Computed values

compound	symmetry	case	experiment	functional	remark	result
Li3AsO4 (lithium arsenate)	Pmn2_1, No. 31	uniaxial [001] strain of +1.2%	Li3AsO4 (Pmn21): a = 6.276 Å (powder X-ray diffraction, on the paper's own axes); unstrained Li3AsO4 (orthorhombic, Pmn21): density = 3.07 g/cm³ (288 K)	PBEsol	-	lattice parameter a 6.265 Å; unit-cell parameter b 5.385 Å; cell parameter along the c axis 5.030 Å; D_calc 3.126 g/cm^3; mean nearest-neighbour (NN) spacing 1.810 Å; shortest As nearest-neighbour distance 1.723 Å
GaAlO3	R3c, No. 161	uniaxial [0001] strain of -1.5%	GaAlO3 (alloy, R-3c): band gap = 6.45 eV (film, XPS energy-loss onset)	PBEsol	-	computed electronic band gap 3.92 eV
Zr3Sn	Fm-3m, No. 225	uniaxial [111] strain of +4.5%	-	PBE	-	density of electronic states g(E) within roughly 0.2 eV on either side of the Fermi level 1.474 states/eV per atom; mean Fermi velocity ⟨v_F⟩ 2.143 10⁵ m/s; strain energy per atom 15.03 meV per atom; uniaxial normal stress (compression negative) 4.645 GPa
ZnCd3S4	Cm, No. 8	uniaxial [001] strain of +3%	-	PBEsol	-	distance from S to its farthest first-shell neighbor 2.566 Å; average transverse strain -1.044 %
SnSi	Pmma	-	-	MACE-MPA-0 (machine-learned potential)	-	mean atomic volume 27.1 Å³/atom
Ta3Al3C5	P6_3/mmc, No. 194	uniaxial [1-100] strain of +1%	-	PBEsol	-	mean atomic volume 11.1 Å³/atom
In7As3PSb3	P1, No. 1	-	-	PET-OMat-S+D3(BJ) (machine-learned potential)	-	Debye temperature derived from elastic moduli 216.3 K
TaMo2N3	P-6m2	+2% uniaxial strain along [0001]	-	r2SCAN+D3(BJ)-ATM	doubtful	strain energy per atom 8.829 meV per atom